First-principles data

[DFT-HSE06] Cu2 Ga1 Sc1 Te4 (I-4, No. 82): computed E_gap = 1.45 eV
[DFT-r2SCAN] ordered SrTe0.75S0.25 (Pm-3m, No. 221): average electron effective mass = 0.36 m0
[r²SCAN+rVV10] inverse Heusler Mn2RuSn, under biaxial strain of -1.5% in the (111) plane: atomic volume = 15.2 Å³ per atom
[DFT-HSE06] I4 Li2 Zn1 (Cmmm, No. 65): computed direct band gap = 3.071 eV
[DFT-PBEsol] As1 Rb1 Sn1 (R3m, No. 160): atomic volume = 33.0 Å³ per atom
[B1WC] H2 Rb2 S1 (C2/c, No. 15): computed E_gap = 4.33 eV
[DFT-PBEsol] Cu2 Hf1 Rb2 S4 (C222, No. 21), [001] axis strained by +3%, remaining dimensions unchanged (remark: without LO-TO splitting): highest phonon wavenumber at q = 0 (without LO–TO splitting) = 380 cm⁻¹
[DFT-HSE06] B2 NiMn (Pm-3m), +3% uniaxial strain along [001]: atomic volume = 13.1 Å³ per atom; vs experiment: unstrained NiMn (Pm-3m): volume = 13.23 Å³/atom (diffraction)
[r²SCAN+D3(BJ)-ATM] S1 Zn1 (P63mc, No. 186): atomic volume = 19.4 Å³ per atom; vs experiment: volume = 19.78 Å³/atom (16-layer polytype, diffraction)
[TM] GaSn (C2/m): atomic volume = 22.1 Å³ per atom
[DFT-r2SCAN] RuSn2 (I4/mcm), +2% biaxial strain in the (110) plane: lowest zone-center optical phonon frequency (negative if imaginary) = 71.82 cm⁻¹
[DFT-PBEsol] Cs5HBr4 (I4/m): elastic stiffness constant C44 = 3.21 GPa, largest normal-mode wavenumber at the simulation cell's Brillouin-zone center = 419.2 cm⁻¹, Poisson's ratio from the Hill-averaged bulk and shear moduli = 0.279, longitudinal acoustic velocity (polycrystalline average) = 2.252 km/s, transverse elastic wave velocity in the polycrystal = 1.247 km/s, Debye temperature from elastic constants = 117.1 K
[HISS] Ag2 Bi1 Ni3 (P-6m2, No. 187): computed E_gap = 0.00 eV
[r²SCAN-L] CdBe5S5Se (P3m1): E_f = -0.99 eV per atom
[DFT-r2SCAN] Ca1 Y4 (I4/m, No. 87): atomic volume = 34.6 Å³ per atom
[DFT-r2SCAN] ordered Cs0.5Rb0.5HCl2 (I422, No. 97): atomic volume = 28.5 Å³ per atom
[DFT-HSE06] Br2 Ca1 Cl1 Pb2 Sb1 (P4/mmm, No. 123): atomic volume = 34.4 Å³ per atom
[DFT-PBEsol] Cd3 Hg3 S2 Se4 (P3m1, No. 156) (remark: without LO-TO splitting): highest phonon wavenumber at q = 0 (without LO–TO splitting) = 276 cm⁻¹
[DFT-PBEsol] O2 Y1 (Amm2, No. 38): atomic volume = 12.5 Å³ per atom; vs experiment: O2 Y1 (P21/c): volume = 17.16 Å³/atom (diffraction)
[DFT-r2SCAN] ordered AgAlSeTe0.5S0.5 (P1, No. 1): lowest zone-center optical phonon frequency (negative if imaginary) = 25.40 cm⁻¹, mean clamped-ion dielectric constant = 6.300, static refractive index n(0) averaged over directions = 2.510
[DFT-PBEsol] ordered Sn0.4Si0.2Ge0.4 (R3m, No. 160), at 8 GPa: electronic density of states near the Fermi level (within about 0.2 eV) = 0.123 states/eV per atom
[DFT-PBEsol] Ag1 Mg1 O4 Sb1 (I-4, No. 82): E_f = -1.32 eV per atom
[HSEsol] Cd4 La1 Y1 (F-43m, No. 216) (remark: without LO-TO splitting): highest phonon wavenumber at q = 0 (without LO–TO splitting) = 179 cm⁻¹
[SevenNet-0 (machine-learned potential)] Ba2ZnGe (Fm-3m) (remark: without LO-TO splitting): highest phonon wavenumber at q = 0 (without LO–TO splitting) = 68 cm⁻¹